Rb3AuPb4H2 in Cm by r²SCAN+rVV10 => magnetization M 0.00 μ_B/atom
ZnGeSbP in Cc, #9 by r²SCAN+rVV10 => energy above the convex hull of competing phases 37 meV/atom
Li2Si in R-3m, #166 by phonons alone in r²SCAN, at 300 K => r2SCAN electron mean free path at 300 K 13.3 nm
MoP in P-6m2 by r2SCAN => V/N 14.4 A^3/atom [observed: volume 14.35 Å³/atom (diffraction)]
ZrSiAs in P4/nmm by r2SCAN => calculated density 5.92 g/cm^3, energy above the convex hull of competing phases 64 meV/atom, energy of cohesion 5.23 eV per atom, DOS at the Fermi level 0.30 per eV per atom
Cs2BaO2 in P-3m1, #164 by HSE06 => calculated smallest direct band-gap energy E_g,dir 2.94 eV
Sr3PbS4 in I4/mmm, #139 by r2SCAN => heat of formation -2.02 eV per atom
Fe3AuN in Pm-3m by r2SCAN => V/N 11.7 A^3/atom